Task: estimate the HSE06 result for Ag<sub>2</sub>BeSiTe<sub>4</sub> [I-4].
Answer: lattice thermal conductivity along a at 300 K by the Boltzmann equation in HSE06 1.95 W/(m K), lattice thermal conductivity along b at 300 K by the Boltzmann equation in HSE06 1.95 W/(m K), lattice thermal conductivity along c at 300 K by the Boltzmann equation in HSE06 1.68 W/(m K), free path beyond which half of the heat is carried at 300 K by the Boltzmann equation in HSE06 75.7 nm, mean lattice thermal conductivity with one isotope of each element at 300 K by the Boltzmann equation in HSE06 1.87 W/(m K) and share of the heat-carrying phonons' scattering that is by four-phonon collisions at 300 K by the Boltzmann equation in HSE06 17.6 %

Q: What does r2SCAN give for PuFeAl [C2/m]?
A: The bulk modulus is 81 GPa.

Q: What does r2SCAN give for Ni3Zn5 [Cmmm]?
A: The density is 8.64 g/cm³, the energy above competing phases is 33 meV/atom, the cohesive energy is 2.86 eV/atom and the states at Fermi level is 0.42 per eV per atom.

Task: estimate the AMSET without the carriers' screening of phonons (r2SCAN's bands fitted to HSE06's, with spin-orbit coupling) result for HgCd2Se2S [Cmc21].
Answer: mobility of electrons at 600 K by AMSET 159 cm²/(V s), peak power factor with electrons at 600 K by AMSET 3.4 μW/(cm K²), Seebeck coefficient with 10¹⁹ electrons per cm³ at 600 K by AMSET -130 μV/K, peak figure of merit with electrons at 600 K for an assumed lattice 0.17, mobility of electrons at 600 K by AMSET along the second-best axis 155 cm²/(V s) and rate at which polar phonons scatter electrons in the pure crystal at 600 K 90.0 per ps

Q: What does the study of a defect (r2SCAN, against HSE06's band edges) give for the Ga<sub>Zn</sub> defect in BaZn<sub>2</sub>O<sub>3</sub> [Cmc2<sub>1</sub>]?
A: The defect's formation energy in mid-gap, under the growth that favours it is -0.69 eV.

Task: estimate the r2SCAN+rVV10 result for K<sub>2</sub>SO<sub>4</sub> [P2<sub>1</sub>/m] (spin polarisation off).
Answer: volume 16.2 Å³/atom
As measured, K2SO4 (Pnma) has a volume of 15.50 Å³/atom (diffraction).

Task: estimate the r2SCAN result for SrAlSiN<sub>3</sub> [Cc] (gap: HSE06, wavelength: 589, thickness: 500).
Answer: theoretical Kane energy of the transition across the least direct gap 0.00 eV

Q: What does Boltzmann equation in r2SCAN give for Tb<sub>2</sub>Te<sub>3</sub> [Fddd]?
A: The share of the lattice thermal conductivity that is tunnelling between modes at 300 K by the Boltzmann equation in r2SCAN is 6.94 %, the ratio of the best direction's lattice thermal conductivity to the worst's at 300 K by the Boltzmann equation in r2SCAN is 1.11, the lattice thermal conductivity in its worst direction at 300 K by the Boltzmann equation in r2SCAN is 2.07 W/(m K), the mean width of the phonons, as a share of their frequency, at 300 K by the Boltzmann equation in r2SCAN is 1.19 % and the mean lattice thermal conductivity in r2SCAN at 300 K is 2.15 W/(m K).